Calculated properties

crystal	space group	case	theory	remark	result	experiment
ScPt5Pb2	I4/mmm	-	r²SCAN	-	calculated bandgap 0.00 eV	-
Ti3Cu4	I4/mmm	+1.5% [110] uniaxial strain	EAM (force field)	-	strain energy Es 0.968 meV/atom; uniaxial stress (tension positive) 1.490 GPa	-
Nb6Cr2Sn	Imm2	ε_biax = -3% in the (001) plane	r²SCAN	-	DOS within ~0.2 eV of EF 0.977 states/eV per atom; strain energy Es 26.05 meV/atom; average in-plane stress (σxx + σyy)/2 (tensile > 0) -8.045 GPa	-
phi-AgIn2	I4/mcm	-0.75% uniaxial strain along [001]	r2SCAN+SOC	doubtful: the k-mesh, or the interpolation on it, may be too coarse	strain energy Es 0.404 meV/atom; uniaxial stress (tension positive) -0.370 GPa	-
L21 NbRu2Al	-	-	r²SCAN	-	DOS within ~0.2 eV of EF 0.045 states/eV per atom	-
Hf4VCN4	I4mm	-	PBEsol	-	DOS within ~0.2 eV of EF 0.452 states/eV per atom; degree of spin polarisation around EF 34.23 %; maximum local spin moment 1.283 μB	-
strontium orthoplumbate (Sr2PbO4)	I4/mmm	-	vdW-DF-C09	-	elastic constant C13 63.39 GPa; elastic constant C33 213.0 GPa; elastic constant C44 47.74 GPa; isotropic Poisson ratio (VRH) 0.273; polycrystalline P-wave velocity 5.199 km/s; aggregate shear-wave velocity VS 2.904 km/s	-
double perovskite strontium aluminum tantalate	Fm-3m	+1.5% biaxial strain parallel to (110), zero out-of-plane strain	r²SCAN	-	mean nearest-neighbour (NN) spacing 2.107 angstrom; minimum distance from Al to its nearest neighbors 1.931 angstrom; maximum distance from Al to its first-shell neighbors 1.953 angstrom	-
Ru3Co2Rh3	Pmm2	under +4.5% shear between [010] and [001]	PBEsol	-	net spin moment 0.25 μ_B/atom	-
Nb2Mo5	C2/m	-	PET-OMAD-S (machine-learned potential)	-	mean atomic volume 15.9 Å³ per atom	-
SiGe7	P-4m2	under 3 GPa pressure	B3PW91	-	calculated lowest direct band-gap energy E_dir 1.499 eV	-
PbCd3SeTe3	Pmm2	ε_biax = +0.5% in the (001) plane	r²SCAN	-	average electron effective mass 0.27 mₑ	-
Ag5Pd3	Amm2	at the lattice parameters of Ag5Cu3	r²SCAN	-	mean nearest-neighbour (NN) spacing 2.716 angstrom; Pd-site bond distance averaged over the first neighbor shell 2.760 angstrom	-
MgCu2SiSe4	Pmn21	+1.5% biaxial strain in the (010) plane	MACE-MPA-0 (machine-learned potential)	-	mean atomic volume 22.9 Å³ per atom	unstrained MgCu2SiSe4 (Pmn21): volume = 21.98 Å³/atom (293 K, diffraction)
21H-carborundum	-	+3% biaxial strain parallel to (0001), zero out-of-plane strain	r2SCAN+D3(BJ)	-	strain energy Es 34.45 meV/atom; average in-plane stress (σxx + σyy)/2 (tensile > 0) 16.82 GPa	-
CaCdPH	P63mc	-	SevenNet-l3i5 (machine-learned potential)	without LO-TO splitting	highest Γ-point phonon frequency 1316 cm⁻¹	-